First-principles data

compound	space group	functional	result	observed
La4LiNiO8	#65	r2SCAN+U	maximum on-site magnetic moment 0.89 Bohr magnetons; saturation magnetisation μ_0M_s 0.00 T; FM stabilisation energy against the most favourable competing order -1 meV per magnetic atom	-
Al8La3Sr	#115	r²SCAN	enthalpy of formation -0.48 eV atom⁻¹	-
La7Ni3	#186	GGA-PBE	mean atomic volume 28.7 Å3/atom	volume 28.83 Å³/atom (diffraction)
MnNbO3	#204	r²SCAN	calculated E_g 0.00 eV	-
Li3Tl2	#166	r²SCAN	enthalpy of formation -0.27 eV atom⁻¹	-
BaCuSe4V	#85	r2SCAN+rVV10	enthalpy of formation -1.16 eV atom⁻¹	-
AsPdU	#12	r²SCAN	FM stabilisation energy against the most favourable competing order 34 meV per magnetic atom	-
Cs3KV2O6F2	P-3m1	r2SCAN+rVV10	enthalpy of formation -2.69 eV atom⁻¹	-
Cl4Os	#139	r2SCAN+rVV10	calculated density 4.75 g cm⁻³; atomisation energy per atom 3.18 eV atom⁻¹; density of states at the Fermi level 0.218 per eV per atom	Cl4Os (cubic, P4332): density 4.38 g/cm³
Au2O2Pb	#15	r²SCAN	bulk modulus B 56 GPa	-
AlScSi	#65	r²SCAN	mean atomic volume 16.9 Å3/atom	-
Co5Ga6Sr	#191	r²SCAN	calculated E_g 0.00 eV	-